Calculations on MgPtSn in P-62m with r²SCAN yield a bulk modulus of 102 GPa. With r²SCAN+rVV10, we obtain for InGeAsS in P6_3mc a bulk modulus of 33 GPa. Calculations on 1T-titanium ditelluride with r²SCAN+rVV10 yield a bulk modulus of 31 GPa. In experiments on it, the bulk modulus is 28.6 GPa (1T, CdI2-type trigonal, powder, high-pressure synchrotron XRD). Calculations on NiGeSi2O7 in P1 with r²SCAN+U yield a bulk modulus of 185 GPa. With r²SCAN+rVV10, we obtain for Ag2Hg in Immm a bulk modulus of 98 GPa. With r²SCAN, we obtain for Zr3TaO3NS4 in C2/m a bulk modulus of 183 GPa. Calculations on silver titanate (Ag2TiO3) in Cmcm with r²SCAN+U yield a bulk modulus of 50 GPa. With r²SCAN+U, we obtain for magnesium tungsten oxide (MgWO4) in F-43m a bulk modulus of 58 GPa. As measured, MgWO4 (wolframite, P2/c) has a bulk modulus of 160 GPa (powder, high-pressure x-ray diffraction). With r²SCAN, we obtain for scandium monosulfide (ScS) in P6_3/mmc a bulk modulus of 106 GPa. With r²SCAN, we obtain for beryllium silicon nitride (BeSiN2) in R3m a bulk modulus of 224 GPa. Calculations on Li2BaY4Te6 in R3m with r²SCAN yield a bulk modulus of 49 GPa. With r²SCAN+rVV10, we obtain for Cs2TiCl6 in Fm-3m a bulk modulus of 16 GPa. Calculations on Mg2TiAlB8 in P6/mmm with r²SCAN yield a bulk modulus of 185 GPa. Calculations on ScTiCuAl4Si in Pmm2 with GGA-PBEsol yield a bulk modulus of 111 GPa. Calculations on Ag3CuO4 in C2/c with r²SCAN+U yield a bulk modulus of 93 GPa. Calculations on Cd3MnO4 in Pmn2_1 with r²SCAN+U yield a bulk modulus of 109 GPa. With r²SCAN, we obtain for AcNiGe2Si in I4mm a bulk modulus of 99 GPa. Calculations on MgAl8NO13F3 in P-1 with r²SCAN+rVV10 yield a bulk modulus of 136 GPa. Calculations on wolframite indium tantalate in P2/c with r²SCAN yield a bulk modulus of 190 GPa. In experiments on InTaO4 (P2/c), the bulk modulus is 179 GPa (wolframite). Calculations on Ca2SnSiO4I2 in P-1 with r²SCAN yield a bulk modulus of 27 GPa. Calculations on In4AsP3 in Pmn2_1 with r²SCAN+rVV10 yield a bulk modulus of 68 GPa. Calculations on YIr in Cmcm with r²SCAN yield a bulk modulus of 104 GPa. Calculations on Zr4B6S in P-6m2 with r²SCAN yield a bulk modulus of 219 GPa. With GGA-PBEsol, we obtain for Sr8LaY7Te4S12 in R3m a bulk modulus of 67 GPa.